Calculated properties

TiSnS₃Se (P3m1) | PBE+D3(BJ) | unit-cell edge length a 3.554 angstrom | lattice parameter c 11.53 angstrom
(0 0 1) NiAl₂ surface (Immm), 8.0 Å film | LDA | electron work function 4.12 eV
(0 1 0) Ga₂Al₃NP₄ surface (Cm), 3.7 Å film | GGA-PBE | IP 6.04 eV
YScAl₂O₆ (R3) | MACE-MPA-0+D3(BJ) (machine-learned potential) | isotropic shear modulus μ (Hill approximation) 87.50 GPa | modulus of elasticity (Hill average) 225.8 GPa | elastic stiffness coefficient c11 333.2 GPa | elastic stiffness coefficient c12 142.8 GPa | elastic stiffness coefficient c13 109.4 GPa | elastic stiffness coefficient c33 252.1 GPa
SnZnS2 (R3m), sheet, 1 layer | PBE0@PBE | calculated E_gap 3.10 eV
Co3NiHfZrSi4 (P2) | MACE-MPA-0 (machine-learned potential) | speed of sound (shear waves, polycrystal) 3.552 km s⁻¹ | Debye temperature ΘD from the average sound velocity 493.8 K
Cr₂O₂BrCl, 2D sheet | GGA-PBEsol | net magnetic moment μ 1.00 μB/atom
α-GeSe (Pnma), sheet, 4 layers | HSE06@PBE | calculated Eg (direct) 1.368 eV; vs measured: GeSe (Pnma): smallest direct gap = 1.52 eV (nanostructure, 4 layers, diffuse reflectance)
rutile MgF2 (P42/mnm), neutral F vacancy, 24-atom cell, Mg-rich | PBE+D3 (remark: doubtful: it includes the strain energy of another functional's geometry) | energy of formation 1.55 eV
YSc₃In₂N₆ (Pmmm) | GGA-PBEsol | bulk elastic modulus 192 GPa
(1 0 1) Fe₂B surface (I4/mcm), 4.8 Å film | GGA-PBEsol | surface formation energy 3.12 J/m^2
(11-20) CsAsF₆ surface (R-3), 11.1 Å film | LDA | E_vac − E_CBM 4.08 eV
Al₂Cu (Cmcm) | GGA-PBE | electronic DOS in a window of about ±0.2 eV centered on the Fermi energy 0.351 states/eV per atom
Si₈C₇Ge (Pm), neutral Si vacancy (V_{Si}) (site 4 of 8), 32-atom cell, from the pure elements | GGA-PBE | energy of formation 4.36 eV
Sn, film, in (111) orientation,, about 8 Å thick, with Ge for the outermost Sn | HSE (remark: doubtful: this k-mesh is coarse for a metal) | electron work function 4.10 eV
WSSe (C2/m) | rev-vdW-DF2 | calculated E_gap 0.94 eV; vs measured: WSSe (P3m1): optical gap = 1.84 eV (film, 1 layer, photoluminescence band centre)
Sn₂Ge₂Se₇O, 2D sheet | GGA-PBE (remark: doubtful: the cell and its end members may not have kept one structure) | mixing enthalpy ΔH_mix with respect to SnGeO₄ and SnGeSe₄ in the same 2D structure 75.83 meV atom⁻¹
(11-20) InGa₂Sb₂As surface (P3m1), 6.5 Å film | GGA-PBEsol | E_vac − E_CBM 4.64 eV
(11-20) hexagonal WN surface (P-6m2), 8.5 Å film | GGA-PBEsol | surface formation energy 2.06 J/m^2
GaAlN2 (R3m), (11-20) surface, 6.3 Å film | GGA-PBEsol | surface formation energy 2.16 J/m^2
MoNi (P4/nmm), (101) surface, 10.9 Å film | GGA-PBE | surface formation energy 2.59 J/m^2
Mo (Im-3m), (311) surface, 6.6 Å film | GGA-PBEsol | mean nearest-neighbour distance 2.565 angstrom | film thickness (nucleus to nucleus) 5.723 angstrom | separation of the closest pair of atoms 2.513 angstrom
Hf₃ZrS₇Se (P1) | PBE+D3(BJ) | unit-cell edge length a 3.630 angstrom | length of lattice vector b 6.287 angstrom | lattice parameter c 12.14 angstrom
graphite (C) (P6₃/mmc), 2D sheet, 2 layers | rVV10 | electron work function 4.33 eV; vs measured: C (P63/mmc): work function = 4.8 eV (film, 7 layers, Kelvin probe force microscopy in ultra-high vacuum)